Computed values

Crystal	Symmetry	System	experiment	Theory	Remark	Volume [Å³ per atom]
Ta4AlGe	No. 97	-	-	PET-OMat-S (machine-learned potential)	-	17
CrB-type YSi	-	[010] axis strained uniaxially by -4.5%	-	PBEsol	-	20
Y3CuAl3Ge2	P-62m	-	-	r2SCAN	-	20
Zr2Se	No. 194	-	Zr2Se (Pnnm): volume 19.91 Å³/atom (diffraction)	optB88-vdW	-	22
full-Heusler MnFe2Ge	-	-	-	PBEsol	-	11
LaZnAl	No. 129	-	-	HSE06	-	24
ordered AlP0.8Sb0.2	No. 160	-	-	r2SCAN+D3(BJ)	-	22
VRhCo4	F-43m	-	-	PBEsol	doubtful	11
RbTe	No. 55	-	-	r2SCAN	-	40
Sr2Mg2Au2Si3Ge	C2	-	-	HSE06	-	21
B2 PdAl	Pm-3m	-	-	MS2	-	14
Hg6SeS5	No. 1	-	-	MACE-MPA-0+D3(BJ) (machine-learned potential)	-	24
TiGaN2	No. 123	-	-	rSCAN	-	10
ordered NaCl0.5Br0.5	No. 123	-	-	HSE06	-	25
Hf2SnS4Se2	No. 164	-	-	r2SCAN+D3(BJ)	-	24
Sc3AgIn2	No. 123	-	-	N12	-	21